Simulation summary

compound	symmetry	case	theory	remark	result	measured
C	R-3m	substitutional phosphorus dopant (site 1 of 2), 1 in 64	r2SCAN+rVV10	-	net magnetic moment of the simulation cell (spin only) 1 μ_B; maximum atom-resolved spin moment 0.068 μ_B	-
RhBa4O	P2/m	neutral native rhodium interstitial, 24-atom cell, from the pure elements	DFT (PBEsol)	-	defect formation enthalpy ΔH_f 0.1 eV	-
Ni4CaB	P6/mmm	-	HISS	-	electronic DOS in a window of about ±0.4 eV centered on the Fermi energy 0.347 states/eV per atom	-
NiCsC2N2Br	I4/mmm	-	DFT (PBEsol)	-	K_0 39 GPa	-
Sb3SeS2	P1	-	HSE06+D3(BJ)	doubtful: it includes the strain energy of another functional's geometry	mixing energy relative to SbSe and SbS in the Imm2 structure 4.825 meV per atom	-
Ti2CSn	C2/m	-	PET-MAD-S 1.6 (machine-learned potential)	-	stiffness matrix element C44 71.74 GPa; ν (Hill average) 0.232; longitudinal sound velocity v_l (polycrystalline) 5.870 km s⁻¹; isotropic aggregate V_S 3.469 km s⁻¹; Debye temperature (elastic) 462.8 K	Ti2CSn (P63/mmc): Poisson's ratio 0.24
In5NiCo4 (110)	P4/mmm	6.5 Å film	hybrid DFT (HSE06)	doubtful	vacuum work function 4.2 eV	-
Pt2Ag3	P2/m	neutral Ag vacancy (site 3 of 3), 30-atom cell, Pt-rich	DFT (r2SCAN)	-	defect formation enthalpy ΔH_f 1.0 eV	-
In3Pd2PtY3	P-62m	-	MACE-MPA-0 (machine-learned potential)	-	Hill shear modulus 35.71 GPa; Hill-averaged Young's modulus 94.48 GPa; stiffness matrix element C11 137.9 GPa; stiffness matrix element C12 63.91 GPa; stiffness matrix element C13 75.88 GPa; stiffness matrix element C33 99.23 GPa	-
FeSc3C4 (010)	Immm	10.8 Å film	DFT (PBEsol)	-	vacuum work function 3.7 eV	-
Al2La8Ge (001)	C2/m	20.1 Å film	hybrid DFT (HSE06)	-	electronic DOS in a window of about ±0.2 eV centered on the Fermi energy 0.690 states/eV per atom	-
RuBa2LiO6	Fm-3m	-	DFT (PBEsol)	doubtful	K_0 97 GPa	-
CsCl-type AlFe	-	-	v2-sregTM	-	electronic DOS in a window of about ±0.4 eV centered on the Fermi energy 1.103 states/eV per atom; spin polarization near E_F -69.18 %; maximum atom-resolved spin moment 0.697 μ_B	ordered moment 0 μB (for Fe)
Ga3Ti7Hf3Sb3	P-62m	neutral antimony-on-hafnium antisite defect, 32-atom cell	DFT (r2SCAN)	-	mean radial shift ⟨Δr⟩ of the defect's first neighbours (negative if inward) 0.031 Å; maximum displacement of a host atom from its unrelaxed position 0.086 Å	-
MoZrN2	P-6m2	neutral nitrogen vacancy (next to 2 Mo and 3 Zr), 32-atom cell	DFT (r2SCAN)	-	mean radial shift ⟨Δr⟩ of the defect's first neighbours (negative if inward) -0.062 Å; maximum displacement of a host atom from its unrelaxed position 0.118 Å	-
SnCoRhTi	F-43m	-	DFT (r2SCAN)	not the ground state	electronic DOS in a window of about ±0.2 eV centered on the Fermi energy 0.185 states/eV per atom; average Fermi velocity 2.656 10⁵ m/s; spin polarization near E_F 97.53 %; Hill shear modulus 71.77 GPa; Hill-averaged Young's modulus 190.1 GPa; stiffness matrix element C11 236.3 GPa	-
Mo2W3Ta2	C2/m	-	DFT (r2SCAN)	-	electronic DOS in a window of about ±0.4 eV centered on the Fermi energy 0.515 states/eV per atom	-
Au2PtY	I-4m2	neutral gold vacancy (site 2 of 2), 36-atom cell	DFT (PBEsol)	-	electronic DOS in a window of about ±0.4 eV centered on the Fermi energy 0.331 states/eV per atom	-
In3GaBi4	P-43m	Sn substituting for Ga, 1 in 4	DFT (r2SCAN)	-	energy of substitution 0.0 eV	-
Tl2GeF6	P-3m1	-	N12	-	theoretical band gap E_g 4.9 eV	-
SnMo2TaS8	P-6m2	-	r2SCAN+rVV10	-	a 3.316 Å; unit-cell edge length c 24.58 Å	-
Hf6CoZn2	P-62m	Nb substituting for Hf (13-fold site), 16.7% Nb	SCAN	-	electronic DOS in a window of about ±0.4 eV centered on the Fermi energy 1.051 states/eV per atom	-
Hg2Ca (11-20)	P6/mmm	12.2 Å film	hybrid DFT (HSE06)	-	theoretical band gap E_g 0.0 eV	-
IrKSe2 (11-20)	R-3m	9.7 Å film	DFT (r2SCAN)	-	conduction band minimum below the vacuum level 3.2 eV	-
Sc2Mo2C3	C2/m	-	DFT (PBEsol)	-	electronic DOS in a window of about ±0.2 eV centered on the Fermi energy 0.365 states/eV per atom	-
Cu2PtMn	P4/mmm	neutral platinum vacancy, 32-atom cell, from the pure elements	DFT (PBEsol)	-	defect formation enthalpy ΔH_f 2.6 eV	-
Pt8Sn	I4/mmm	(110) surface, 11.8 Å film	hybrid DFT (HSE06)	-	electronic DOS in a window of about ±0.2 eV centered on the Fermi energy 0.779 states/eV per atom	-
Au3PtSc4	Pmmm	neutral scandium vacancy (next to 8 Au), 32-atom cell, from the pure elements	BEEF-vdW	doubtful: it includes the strain energy of another functional's geometry	defect formation enthalpy ΔH_f 1.9 eV	-
CaTiF6	Fm-3m	(001) surface, 8.2 Å film	hybrid DFT (HSE06)	-	conduction band minimum below the vacuum level 4.0 eV	-
ZrSc5P6 (010)	C2/m	16.7 Å film	DFT (PBEsol)	-	vacuum work function 4.0 eV	-
MgO	Ibam	substitutional arsenic on the oxygen site (site 2 of 3), 1 in 24	CAM-B3LYP	doubtful	theoretical largest E_g near the Fermi energy 4.577 eV	undoped MgO (Fm-3m): band gap 7.8 eV (direct)
LaO2 (010)	C2/m	4.1 Å film	MVS	-	conduction band minimum below the vacuum level 0.6 eV	-